According to DFT-PBEsol, dichromium carbide in P-31m, trigonal has a ρ of 6.72 g/cc, a signed distance to the hull of all other phases (positive above) of 53 meV per atom and a N(EF) of 0.93 per eV per atom. At the evGW0 from r2SCAN level, In3Sb5O12 in I-43m, cubic shows a smallest direct gap from eigenvalue self-consistent GW0 of 4.15 eV. According to DFT (r2SCAN), B2 YMg has a volume per atom of 27.8 A^3/atom. When it is measured, the volume is 27.65 Å³/atom (diffraction). At the r2SCAN+U level, β-chromium phosphate shows a thermal-conductivity-weighted median phonon mean free path Λ50 at room temperature (Boltzmann transport, r2SCAN with Hubbard U) of 74.9 nm and a r2SCAN+U BTE 4ph share of heat-carrying phonon scattering at room temperature of 2.9 %. According to hybrid DFT (HSE06), Zr2N2Se in P63/mmc, hexagonal has a calculated smallest direct gap of 2.49 eV. According to Boltzmann equation in r2SCAN, PdS in P42/mmc has a coherence fraction κC/(κP + κC) at room temperature from r2SCAN BTE calculations of 0.20 % and an average phonon broadening relative to mode frequency at room temperature from the BTE with the r2SCAN functional of 0.37 %. At the r2SCAN+rVV10 level, the (114) surface of CaZnF4 in I41/a shows a surface energy γ of 0.79 J m-2. At the DFT (r2SCAN) level, the (10-10) surface plane of V2ReC in P63/mmc, hexagonal shows a surface energy γ of 2.44 J m-2. According to DFT (r2SCAN), ordered Hf0.75Zr0.25N in P63/mmc, hexagonal has a net magnetization of 0.00 μB per atom. According to Boltzmann equation in the hybrid HSE06, stannite CuZn2InS4 in I-42m, tetragonal has a κC/(κP + κC) at room temperature (phonon BTE, HSE06) of 1.06 %, a max/min LTC anisotropy at room temperature (DFT-HSE06 + BTE) of 1.01, a HSE06-BTE phonon thermal conductivity at room temperature, minimised over all directions of 13.41 W/(m·K), a HSE06 average phonon linewidth-to-frequency ratio at room temperature of 1.9 % and a direction-averaged lattice thermal conductivity κ_lat at room temperature from the HSE06 phonon BTE of 13.45 W/(m·K). According to r2SCAN+rVV10, GaVF6 in R-3 has an orientationally averaged coefficient of linear thermal expansion αL at room temperature from fully quasiharmonic r²SCAN calculations of 19.4 10⁻⁶/K and a degree of cancellation of the positive thermal expansivity contribution by negative-γ phonon modes at room temperature (r2SCAN meta-GGA) of 0.00 %. At the DFT (r2SCAN) level, SrHg3 in P63/mmc shows a formation energy from the elements of -0.47 eV atom⁻¹. At the DFT (r2SCAN) level, Rb2PdP2 in Cmcm, orthorhombic shows a volume per atom of 28.9 A^3/atom. At the hybrid DFT (HSE06) level, lanthanum dititanate pyrochlore shows a calculated smallest direct gap of 4.43 eV. In the lab, La2Ti2O7 (P21) shows an optical gap of 4.0 eV. According to hybrid DFT (HSE06), Ag2InAlO4 in P-3m1, trigonal has a calculated smallest direct gap of 3.00 eV and a calculated Eg (with SOC) of 2.03 eV. According to an optimally tuned hybrid with spin-orbit coupling, Cd3Te2Se in Cc, monoclinic has a calculated band gap Eg of 1.61 eV. At the r2SCAN+rVV10 level, ErSiO in P-3m1 shows a formation energy from the elements of -2.18 eV atom⁻¹. According to DFT (r2SCAN), LaCuS2 in P21/c, monoclinic has an optical dielectric constant calculated with r2SCAN of 8.23. According to DFT (r2SCAN), Zr3ZnS in Cmcm, orthorhombic has a net magnetization of 0.00 μB per atom. At the DFT (r2SCAN) level, Y2Ni2Ga in Immm shows a ρ of 6.60 g/cc, a signed distance to the hull of all other phases (positive above) of -10 meV per atom, a cohesive energy Ec of 4.63 eV atom⁻¹ and a N(EF) of 0.57 per eV per atom. According to a learned potential, in random cells that it relaxed and DFT didn't, AgMgGaTe3 in C2221, orthorhombic (pair: Ag Mg) has a MLFF-predicted energy of ordering for MLFF-relaxed structures not relaxed in DFT of 30 meV per atom. According to r2SCAN+rVV10, quasi-harmonic to first order, Bi2Sb2Te3 in R-3m, rhombohedral has an average linear thermal expansion coefficient from 300 to 1000 K calculated with r2SCAN of 15.2 10⁻⁶/K, an isochoric temperature derivative of pressure at room temperature from r2SCAN of 1.51 MPa/K, a mode-averaged Grüneisen parameter at room temperature calculated with the r²SCAN functional of 1.23 and a mean linear thermal expansivity at room temperature calculated with r2SCAN including London dispersion of 15.13 10⁻⁶/K. At the r2SCAN+rVV10 level, the (100) surface plane of MgZn2Se3 in Cmc21, orthorhombic shows a surface energy γ of 0.49 J m-2. According to DFT (r2SCAN), the (11-21) surface of Zr6FeGa2 in P-62m has a surface energy γ of 1.73 J m-2.